DFT results

Crystal, Symmetry, Case, Theory, Result, experimental value
FeMnSe2F2, "Pm, monoclinic", -, rev-vdW-DF2, DOS near E_F (about ±0.2 eV) 0.897 states/eV per atom; spin polarization near the Fermi level -25.88 %; maximum local spin moment 3.665 Bohr magnetons, -
SrNb2O6, P-31m, -, r2SCAN, volume per atom 14.4 A^3/atom, SrNb2O6 (P21/c): volume 13.18 Å³/atom (diffraction)
SnMoTe4, Cm, -, r2SCAN+rVV10, formation enthalpy -0.05 eV per atom, -
Hf3B4, "Immm, orthorhombic", at 5 GPa, PBEsol, volume per atom 11.2 A^3/atom, -